{"formula": "B2 TmAu", "xc": "PBE0", "formation energy [eV/atom]": -0.9}
{"formula": "Pb2Nb2O3(SeO3)4", "sg": "C2/c", "xc": "rVV10", "lattice constant a [Å]": 26.978, "lattice constant b [Å]": 7.057, "lattice constant c [Å]": 7.745, "cell angle β [degrees]": 93.94}
{"formula": "FeCr2O4", "sg": "Fd-3m", "xc": "PBE", "spin moment of Fe [μB]": 3.10, "spin moment of Cr [μB]": 2.34}
{"formula": "defect chalcopyrite CdIn2Te4", "xc": "r²SCAN+D3", "lattice constant a [Å]": 6.299, "lattice constant c [Å]": 12.485, "experimental value": "a = 6.205, c = 12.4 Å (thiogallate)"}
{"formula": "KTP-type KTiO(AsO4)", "xc": "B3LYP", "static dielectric constant": 15, "experimental value": "static permittivity = 18"}
{"formula": "monoclinic MgWO4", "xc": "rev-vdW-DF2", "elastic constant C33 [GPa]": 278, "elastic constant C44 [GPa]": 75.1, "elastic constant C66 [GPa]": 44.5}
{"formula": "phenacite (Be2SiO4)", "xc": "r²SCANh", "calculated band gap [eV]": 7.7, "experimental value": "band gap = 8.5 eV (single crystal, 300 K, estimate from VUV reflection and luminescence excitation spectra)"}
{"formula": "cubic Laves phase NbCo2", "xc": "B3LYP", "remark": "in its own antiferromagnetic order", "net magnetic moment [μB/atom]": 0.0}
{"formula": "hcp Sc", "xc": "vdW-DF2", "bulk modulus [GPa]": 54, "experimental value": "bulk modulus = 56.6 GPa (α, close-packed hexagonal, 300 K)"}
{"formula": "perovskite KZnF3", "sg": "No. 221", "xc": "PBE0", "formation energy [eV/atom]": -2.7}
{"formula": "PdGa", "sg": "No. 198", "xc": "rVV10", "formation energy [eV/atom]": -0.6, "experimental value": "formation enthalpy = -143.2 kJ/mol (powder, direct synthesis calorimetry)"}
{"formula": "Heusler Pd2TiSn", "sg": "No. 225", "xc": "SCAN", "formation energy [eV/atom]": -0.7}
{"formula": "Rb2Zn3(SeO3)4", "sg": "No. 14", "xc": "BEEF-vdW", "volume [Å³/atom]": 19, "experimental value": "volume = 17.32 Å³/atom (293 K, diffraction)"}
{"formula": "YFe3", "sg": "No. 166", "xc": "PBEsol", "formation energy [eV/atom]": 0.0}
{"formula": "orthorhombic GeS2", "sg": "Fdd2", "xc": "SCAN", "calculated band gap [eV]": 2.7, "experimental value": "GeS2 (amorphous): optical gap = 3.07 eV (298 K, Tauc gap)"}
{"formula": "V6O13", "sg": "No. 12", "xc": "r²SCAN0", "bulk modulus [GPa]": 187}
{"formula": "EuCdGeS4", "sg": "No. 40", "case": "at the r2SCAN geometry", "xc": "r²SCAN0", "calculated least direct gap [eV]": 3.13, "experimental value": "band gap = 2.5 eV (orthorhombic)"}
{"formula": "Be4B", "sg": "No. 129", "xc": "PBE+D3", "formation energy [eV/atom]": 0.0, "experimental value": "formation enthalpy = -18.8 kcal/mol (298 K)"}
{"formula": "Ba3V2O8", "sg": "R-3m", "case": "on the r2SCAN structure", "xc": "GLLB-SC", "calculated least direct gap [eV]": 5.95, "experimental value": "band gap = 3.8 eV (powder, diffuse reflectance)"}
{"formula": "alpha-LiZnPO4", "xc": "r²SCAN0", "lattice constant a [Å]": 17.166, "lattice constant b [Å]": 9.692, "lattice constant c [Å]": 17.017, "cell angle β [degrees]": 111.01}
{"formula": "HfRh", "sg": "No. 221", "xc": "r²SCAN0", "net magnetic moment [μB/atom]": 0.4}
{"formula": "K3B6O10Cl", "sg": "R3m", "xc": "r²SCAN+D3", "lattice constant a [Å]": 10.049, "lattice constant c [Å]": 8.781, "experimental value": "a = 10.062, c = 8.836 Å (X-ray diffraction)"}
{"formula": "La4FeSb2Se10", "sg": "No. 57", "xc": "PBE+U", "spin moment of Fe [μB]": 3.36}
{"formula": "MnSiO3", "sg": "No. 14", "xc": "r²SCAN0", "remark": "in its own antiferromagnetic order", "net magnetic moment [μB/atom]": 0.0}
{"formula": "Cr2GeC MAX phase", "xc": "vdW-DF2", "lattice constant a [Å]": 3.044, "lattice constant c [Å]": 12.183, "experimental value": "a = 2.95 Å (powder, X-ray diffraction)"}
{"formula": "chalcopyrite AgGaS2", "sg": "I-42d", "xc": "HSEsol", "calculated least direct gap [eV]": 2.18, "experimental value": "band gap = 2.73 eV (direct)"}
{"formula": "alpha-Al2O3", "sg": "R-3c", "xc": "HSEsol", "formation energy [eV/atom]": -3.3, "experimental value": "formation enthalpy = -399 kcal/mol, or -3.46 eV/atom (α, 298 K)"}
{"formula": "zinc-blende BeS", "sg": "No. 216", "xc": "vdW-DF2", "formation energy [eV/atom]": -1.3, "experimental value": "formation enthalpy = -56 kcal/mol (zincblende, 298.15 K, solution calorimetry)"}
{"formula": "perovskite BaZrS3", "sg": "No. 62", "case": "based on the r²SCAN-rVV10 crystal structure", "xc": "HSE06 with spin-orbit coupling", "calculated least direct gap [eV]": 1.75, "experimental value": "band gap = 1.7 eV (distorted perovskite, powder, photoluminescence and diffuse reflectance)"}
{"formula": "KAg2SbS3", "sg": "P-1", "xc": "PBEsol", "calculated band gap [eV]": 1.5}
{"formula": "rock-salt LiCl", "sg": "No. 225", "xc": "BLYP", "volume [Å³/atom]": 18, "experimental value": "volume = 17.00 Å³/atom (diffraction)"}
{"formula": "B2 ScRh", "sg": "Pm-3m", "xc": "LAK", "volume [Å³/atom]": 17, "experimental value": "volume = 16.45 Å³/atom (diffraction)"}